Task: estimate the rVV10 result for PdCo2GeSi2 [P4mm] (under 4 GPa pressure).
Answer: theoretical band gap 0.00 eV

Task: estimate the B3PW91 result for the barium potassium sulfide BaK2S2 [P-3m1] (ε = +1% along [11-20], all other strain components zero).
Answer: theoretical band gap 4.20 eV

Task: estimate the DFT (PBE) result for the zirconium titanium germanide ZrTiGe2 [Pmma] (-2% (001) biaxial strain).
Answer: theoretical band gap 0.00 eV

Task: estimate the DFT (r2SCAN) result for GeTiO4 [Cmmm].
Answer: theoretical band gap 1.71 eV

Task: estimate the vdW-DF-cx result for Cd2HfZrO6 [I4/m].
Answer: theoretical band gap 1.16 eV

Q: What does hybrid DFT (HSE06) give for rock-salt SnTe [Fm-3m] (+1.5% biaxial strain in the (001) plane) (remark: doubtful: the gap is so narrow that the bands may be crossed or inverted)?
A: The theoretical band gap is 0.12 eV.
Measurements on unstrained SnTe (Fm-3m) find a band gap of 0.3 eV (0 K).

Q: What does DFT (PBEsol) give for TiTaRu4 intermetallic [F-43m]?
A: The theoretical band gap is 0.00 eV.

Task: estimate the MS2 result for hexagonal Li3P [P63/mmc].
Answer: theoretical band gap 0.97 eV

Task: estimate the DFT (PBEsol) result for baddeleyite-type HfO2.
Answer: theoretical band gap 4.05 eV
Experimentally, it has a band gap of 5.7 eV (monoclinic).

Task: estimate the DFT (LDA) result for MoReS3Se [Pmm2].
Answer: theoretical band gap 0.00 eV

Q: What does DFT (PBE) give for VWCO [R3m]?
A: The theoretical band gap is 0.00 eV.

Task: estimate the DFT (PBEsol) result for MnP-type WP [Pnma] (under 6 GPa pressure).
Answer: theoretical band gap 0.00 eV
Experimentally, WP (Pnma) at ambient pressure has a band gap of 0 eV (a metal, no gap).

Q: What does r²SCAN+D3(BJ)-ATM give for the scandium indium aluminum nitride ScIn2AlN4 [Fmmm]?
A: The theoretical band gap is 1.66 eV.

Task: estimate the DFT (PBE) result for the manganese iodide MnI2 [C2/m].
Answer: theoretical band gap 1.25 eV
Measurements on MnI2 (P-3m1) find a band gap of 4.4 eV (film, 1 layer, scanning tunnelling microscopy and spectroscopy).

Q: What does DFT (r2SCAN) give for the scandium gallium aluminum selenide ScGaAl2Se6 [R3]?
A: The theoretical band gap is 1.13 eV.

Task: estimate the hybrid DFT (HSE06) result for wolframite-type ScTaO4 [P2/c] (-1.5% (001) biaxial strain).
Answer: theoretical band gap 5.84 eV

Q: What does WC give for moissanite-6H (SiC) (+0.5% [11-20] uniaxial strain)?
A: The theoretical band gap is 1.88 eV.
Experiment gives unstrained SiC (6H, P63mc) a band gap of 2.86 eV (300 K).

Task: estimate the rev-vdW-DF2 result for the hafnium telluride Hf3Te4 [R-3m].
Answer: theoretical band gap 0.00 eV

Q: What does DFT (PBEsol) give for the titanium palladium nickel silicide Ti2PdNiSi4 [Pm] (ε = +3.6% along [001], all other strain components zero)?
A: The theoretical band gap is 0.00 eV.

Task: estimate the DFT (r2SCAN) result for PtIn2 intermetallic [Fm-3m] (+1% (001) biaxial strain).
Answer: theoretical band gap 0.00 eV

Task: estimate the HSE06@PBE result for orthorhombic ZnSiN2 [Pna21] (at 10 GPa).
Answer: theoretical band gap 5.28 eV

Task: estimate the DFT (PBEsol) result for hexagonal WSi2 [P6422] (remark: doubtful: so small a gap may close between the k-points).
Answer: theoretical band gap 0.03 eV
As measured, WSi2 (hexagonal, P6222) has a band gap of 0.4 eV (film, thermal gap from intrinsic region above 800 K, metastable phase, sheet resistivity vs temperature).

Q: What does PBE+D3 give for SiCO4 [C2221]?
A: The theoretical band gap is 6.50 eV.

Task: estimate the HSE06@PBE result for zinc-blende AlAs [F-43m] (+0.5% biaxial strain in the (001) plane).
Answer: theoretical band gap 2.09 eV
In the lab, unstrained AlAs (zinc blende, F-43m) shows a band gap of 2.2 eV (300 K).

Task: estimate the AM05 result for Ga2PAs [Cm].
Answer: theoretical band gap 1.06 eV
In the lab, GaP0.5As0.5 (alloy, F-43m) shows a band gap of 2.05 eV.

Q: What does HSEsol give for the indium gallium aluminum phosphide In2GaAlP4 [Cm] ((001)-plane biaxial strain: -3%, cell clamped out of plane)?
A: The theoretical band gap is 1.92 eV.
Measurements on unstrained Al0.25Ga0.25In0.5P (alloy, F-43m) find a band gap of 2.25 eV (disordered alloy, at direct-indirect crossover composition).

Task: estimate the HSEsol result for the scandium bismuth oxide ScBi3O6 [P-3m1].
Answer: theoretical band gap 1.81 eV

Q: What does PBE0 give for chalcopyrite MgSiAs2?
A: The theoretical band gap is 2.41 eV.
Experimentally, it has an optical gap of 1.83 eV (at an unstated temperature).

Q: What does HSE03 give for the molybdenum rhenium sulfide Mo3ReS8 [P-6m2]?
A: The theoretical band gap is 0.00 eV.

Task: estimate the revPBE result for SrZrB4C4 [P4/m].
Answer: theoretical band gap 0.00 eV

Q: What does r²SCAN+D3(BJ) give for ZnSnSeTe [P-6m2]?
A: The theoretical band gap is 0.52 eV.

Q: What does DFT (r2SCAN) give for the ruthenium niobium oxide RuNbO4 [I-4m2]?
A: The theoretical band gap is 0.00 eV.